Computed values

## CdTbCsSe₃ (Cmcm)
HSE06 results
lattice parameter a: 4.298 angstrom
b lattice parameter: 16.210 angstrom
c-axis length: 11.194 angstrom
expt.: a = 4.261, b = 15.832, c = 11.11 Å (153 K, diffraction, on the paper's own axes)